Computed values

crystal  space group  case  observed  method  remark  result
Cs₂PtC₁₈H₁₈Cl₆  P-3m1  -  -  r²SCAN+rVV10  -  volume 11.7 Å³ per atom
GeSi₇  P-43m  -  -  r2SCAN  -  net moment 0.00 μB per atom
SiP₄SeCl₂  P-1  gap: HSE06, wavelength: 589, thickness: 500  -  an independent-particle absorption spectrum (r²SCAN, shifted to HSE06's gap)  -  calculated height of the onset of absorption above the band gap 0.00 eV; refractive index at 589 nm 2.70; birefringence at 589 nm 0.576
Na₆Cu₃Ti₂GeO₁₂  P-1  -  -  derived from displacements and Berry phases for the dielectric response (r²SCAN+U)  -  lowest polar vibration 142 cm⁻¹
NiS  P42/m  -  -  HSE06  -  calculated least direct gap 1.80 eV
Rb₃Sc(PO₄)₂  P-3m1  -  -  r2SCAN  without LO-TO splitting  top optical phonon 1139 cm⁻¹
Zr₂H₃S₂  R3m  -  -  r2SCAN  -  energy of formation -1.09 eV per atom
Nb₃Te₄  P6₃/m  -  bulk modulus 70 GPa (synchrotron powder X-ray diffraction in a diamond anvil cell)  r²SCAN+rVV10  -  bulk modulus 66 GPa